DFT results

MACE-MPA-0 (machine-learned potential) predicts that tetragonal Co2GeNb2Si (P-4m2, No. 115) has a volume per atom of 15.5 Å3/atom.
r2SCAN gives monoclinic Ga2ScSe6Y3 (Cm, No. 8) a volume per atom of 24.3 Å3/atom.
r2SCAN gives rhombohedral BaGe2Pt (R-3m, No. 166) a calculated electronic band gap of 0.00 eV.
LDA gives monoclinic ordered NbSe0.75S1.25 (Cm, No. 8) (Cm site ordering, fraction of unlike pairs = 50%) (remark: doubtful: it includes the strain energy of another functional's geometry) a formation enthalpy of -1.03 eV per atom.
r2SCAN+rVV10 gives monoclinic C5FeO5 (C2/c, No. 15) (at 6 GPa) a volume per atom of 11.8 Å3/atom. Experimentally, C5FeO5 (C2/c) at ambient pressure has a volume of 16.01 Å³/atom (diffraction).
PBEsol predicts that monoclinic CrO4Zn2 (C2/c, No. 15) (fixed Zn2WO4 cell) has a total magnetic moment per atom of 0.29 Bohr magnetons per atom.
MACE-MPA-0 (machine-learned potential) predicts that Pb3CdSe4 (P4/mmm) has a volume per atom of 28.6 Å3/atom.
HSE06 predicts that monoclinic CMn2O2P2 (C2/m, No. 12) has a total magnetic moment per atom of 0.00 Bohr magnetons per atom.